Calculated properties

Calculations on SrEr2S4 [Pnma] with HSE06 yield a modulus of elasticity (HSE06) of 91 GPa, a modulus of rigidity (G) of 35.7 GPa, a HSE06 bulk modulus of 66 GPa and a ν_poly of 0.270.
With HSE06, we obtain for Ag₂ZrTeO₆ [R-3, #148] a modulus of elasticity (HSE06) of 208 GPa, a modulus of rigidity (G) of 80 GPa, a K_0 of 174 GPa, a minimum shear modulus of 63.9 GPa and a minimum lattice thermal conductivity of 1.351 W/m-K.
With HSE06, we obtain for Ca₄OCl₆ [P6₃mc, #186] a modulus of elasticity (HSE06) of 44 GPa, a shear modulus (HSE06) of 17 GPa, a HSE06 bulk modulus of 41 GPa and a specific stiffness (E/ρ) of 16.9 GPa cm³/g.
With HSE06, we obtain for lutetium chromite [Pnma, #62] a modulus of elasticity (HSE06) of 284 GPa, a modulus of rigidity (G) of 110.8 GPa, a K_0 of 215 GPa and a minimum shear modulus of 93.2 GPa.
With HSE06, we obtain for Mn₂Ti₃O₈ [Pmna, #53] a modulus of elasticity (HSE06) of 116 GPa, a modulus of rigidity (G) of 42.8 GPa and a HSE06 bulk modulus of 139 GPa.
With HSE06, we obtain for CuMn₂Ti₃(PO₄)₆ [P1, #1] a modulus of elasticity (HSE06) of 76 GPa, a modulus of rigidity (G) of 26.9 GPa and a HSE06 bulk modulus of 130 GPa.
As measured, CaFeSi2O6 (C2/c) has a shear modulus of 61 GPa (hedenbergite) and a bulk modulus of 120.4 GPa (Brillouin scattering). Calculations on CaFeSi₂O₆ hedenbergite with HSE06 yield a modulus of elasticity (HSE06) of 125 GPa, a modulus of rigidity (G) of 48 GPa, a K_0 of 108 GPa, a minimum shear modulus of 21.6 GPa and a universal anisotropy index of 1.625.
With HSE06, we obtain for La3SnO6 [R-3] a modulus of elasticity (HSE06) of 110 GPa, a shear modulus (HSE06) of 41 GPa and a K_0 of 117.3 GPa.
Calculations on Gd₂TeO₆ [P2₁2₁2₁, #19] with HSE06 yield a modulus of elasticity (HSE06) of 164 GPa, a shear modulus (HSE06) of 63 GPa, a HSE06 bulk modulus of 136 GPa and a specific stiffness (E/ρ) of 22.6 GPa cm³/g.
Calculations on BaW₂O₆ [Cmcm, #63] with HSE06 yield a modulus of elasticity (HSE06) of 218 GPa, a shear modulus (HSE06) of 84 GPa and a K_0 of 177.8 GPa.
Calculations on KCrV₂O₇ [P2/c, #13] with HSE06 yield a modulus of elasticity (HSE06) of 98 GPa, a shear modulus (HSE06) of 39 GPa and a K_0 of 67.7 GPa.
With HSE06, we obtain for Ba2AgO3 [Immm] a modulus of elasticity (HSE06) of 102 GPa, a modulus of rigidity (G) of 39 GPa, a K_0 of 84 GPa, a minimum shear modulus of 27.7 GPa and a linear-to-volume compressibility ratio β_min/β_V of 20.9 %.
Calculations on CoAs₂O₆ [P-31m, #162] with HSE06 yield a modulus of elasticity (HSE06) of 218 GPa, a shear modulus (HSE06) of 85 GPa, a HSE06 bulk modulus of 167 GPa and a specific stiffness (E/ρ) of 38.5 GPa cm³/g.
Calculations on Fe₂Al₄O₉ [P-3c1, #165] with HSE06 yield a modulus of elasticity (HSE06) of 335 GPa, a modulus of rigidity (G) of 131.7 GPa, a K_0 of 245 GPa and a minimum shear modulus of 106.1 GPa.
With HSE06, we obtain for BaSnS₃ [Pnma, #62] a modulus of elasticity (HSE06) of 67 GPa, a modulus of rigidity (G) of 26.1 GPa, a HSE06 bulk modulus of 50 GPa and a ν_poly of 0.277.
With HSE06, we obtain for FeSi-type RuSi [P213] a modulus of elasticity (HSE06) of 329 GPa, a modulus of rigidity (G) of 129.1 GPa, a HSE06 bulk modulus of 242 GPa and a ν_poly of 0.273.